| Crystal | Symmetry | System | Theory | Volume [A^3/atom] | observed |
|---|---|---|---|---|---|
| hexagonal lithium strontium phosphate | P6_3, No. 173 | - | r²SCAN+rVV10 | 12.8 | - |
| Ba4Pt3Au | P-3m1, No. 164 | - | r2SCAN meta-GGA | 31.4 | - |
| arsenic trioxide | I-43d, No. 220 | - | r2SCAN meta-GGA | 16.2 | As2O3 (P21/c): volume 15.30 Å³/atom (diffraction) |
| Ac2RuGa | Pmmn, No. 59 | - | r²SCAN+rVV10 | 28.1 | - |
| Sr4Ca2Se3Cl6 | P31m | - | r²SCAN+rVV10 | 28.3 | - |
| Ca3AsCl3 | Pm-3m | - | r²SCAN+rVV10 | 26.7 | - |
| SrCu2O2 | I4_1/amd, No. 141 | non-spin-polarized | r²SCAN+rVV10 | 14.3 | - |
| Li4TeI2 | P-3m1, No. 164 | - | r²SCAN+rVV10 | 27.2 | - |